Simulation summary

When Cd3ZnS4 in P-43m is calculated with Stillinger-Weber (force field), the volume per atom is 23.5 Å³ per atom.
When YCo2Ge2 in No. 139 is calculated with PBEsol, the resistivity ρ at 300 K is 16.9 μΩ cm.
We ran r2SCAN on Pb2Nb2O7 in Cmc21 and found that its frequency of the lowest Γ-point optical mode (negative values denote imaginary frequencies) is 26.19 cm^-1.
When Li5PS in No. 123 is calculated with r2SCAN+D3(BJ)-ATM, the ΔHf is -1.10 eV atom⁻¹.
We ran r2SCAN on Pt2Cu3 in R-3m (-1.2% biaxial strain in the (0001) plane) and found that its frequency of the lowest Γ-point optical mode (negative values denote imaginary frequencies) is 44.36 cm^-1.
We ran PBEsol on KLiZnTe2 in I-4m2 and found that its volume per atom is 27.6 Å³ per atom.
We ran PBEsol on Hf2CAs in No. 160 and found that its resistivity ρ at 300 K is 44.1 μΩ cm.
When Ti2Ta2SeS in No. 74 is calculated with BEEF-vdW, the volume per atom is 18.7 Å³ per atom.
We ran r2SCAN on GaAlN2 in No. 129 (at a pressure of 5 GPa) and found that its unit cell dimension a is 2.903 Å, its cell parameter along the c axis is 8.234 Å, its ρ is 5.967 g/cc, its average nearest-neighbor distance is 2.014 Å, its shortest Al nearest-neighbour distance is 1.983 Å and its first-shell Al bond distance (max.) is 2.053 Å.
When unstrained GeSe (Pnma) is measured, the band gap is 1.0 eV (single crystal, optical absorption). We ran HSEsol on germanium(II) selenide (GeSe) in No. 166 (under +1.2% shear between [1-100] and [11-20]) (remark: doubtful: the gap is so narrow that the bands may be crossed or inverted) and found that its calculated energy band gap is 0.12 eV.
We ran HSE06 on strontium silicofluoride (SrSiF6) in No. 148 and found that its calculated energy band gap is 9.32 eV.
We ran r2SCAN+D3(BJ)-ATM on Nb2SiP in P4mm and found that its volume per atom is 15.6 Å³ per atom.